DFT results

stannite Cu2CdSnSe4 [I-42m], -3.6% biaxial strain in the (100) plane / DFT (LDA) / lowest optical phonon at the zone centre (negative if imaginary) 35.04 cm⁻¹
Bi2CdCaK2 [P-4m2] / PET-OMat-S (machine-learned potential) / lowest optical phonon at the zone centre (negative if imaginary) 48.87 cm⁻¹ / mean lattice thermal conductivity at 300 K 0.850 W/(m K) / lattice thermal conductivity across the c axis at 300 K 1.036 W/(m K) / lattice thermal conductivity along the c axis at 300 K 0.478 W/(m K) / mean lattice thermal conductivity at 300 K with a single isotope of each element 0.853 W/(m K)
Cs2GeP2 [Ibam] / DFT-r2SCAN / lowest optical phonon at the zone centre (negative if imaginary) 39.27 cm⁻¹ / mean electronic relative permittivity 5.287 / long-wavelength refractive index (mean over directions) 2.299
BN [P-6m2], uniaxial ε_[0001] = +1.5%, ε_⊥ = 0 / r²SCAN+rVV10 / lowest optical phonon at the zone centre (negative if imaginary) 50.94 cm⁻¹
Ge4SnSSe4 [R3m] / PET-MAD-S 1.6 (machine-learned potential) / lowest optical phonon at the zone centre (negative if imaginary) 35.86 cm⁻¹
L12 AgPd3, -1.5% (001) biaxial strain / EAM (force field) / lowest optical phonon at the zone centre (negative if imaginary) 121.0 cm⁻¹
BeCaSbH [P3m1] / DFT-PBEsol / lowest optical phonon at the zone centre (negative if imaginary) 156.7 cm⁻¹
Zn2Mg3Ag [Amm2] / DFT-PBEsol / lowest optical phonon at the zone centre (negative if imaginary) 80.08 cm⁻¹
WFr2OCl5 [I4mm], +2% (001) biaxial strain / DFT-PBEsol / lowest optical phonon at the zone centre (negative if imaginary) 18.11 cm⁻¹
CuHgCa2P2 [P-6m2] / DFT-PBEsol / lowest optical phonon at the zone centre (negative if imaginary) -128.9 cm⁻¹
InAl5As3Bi3 [P3m1], cell parameters taken from InAl5As3Sb3 / DFT-PBEsol / lowest optical phonon at the zone centre (negative if imaginary) 22.54 cm⁻¹
CdGeP2 [P-4m2] / DFT-r2SCAN / lowest optical phonon at the zone centre (negative if imaginary) 66.75 cm⁻¹ / mean lattice thermal conductivity at 300 K 19.77 W/(m K) / lattice thermal conductivity across the c axis at 300 K 22.29 W/(m K) / lattice thermal conductivity along the c axis at 300 K 14.72 W/(m K) / mean lattice thermal conductivity at 300 K with a single isotope of each element 21.47 W/(m K); vs expt.: CdGeP2 (I-42d): thermal conductivity = 11 W/(m K) (300 K), thermal conductivity = 0.11 W/(cm K) (polycrystal, 298.2 K, n-type, stoichiometric); CdGeP2 (chalcopyrite, I-42d): thermal conductivity = 11 W/(m K) (300 K)